{"compound": "Ti", "space_group": "P6/mmm", "system": "at 3 GPa", "lab value": "Ti (P63/mmc) at ambient pressure: volume 17.66 Å³/atom (diffraction)", "method": "CHGNet 0.3.0 (machine-learned potential)", "volume per atom [A^3/atom]": 16.7}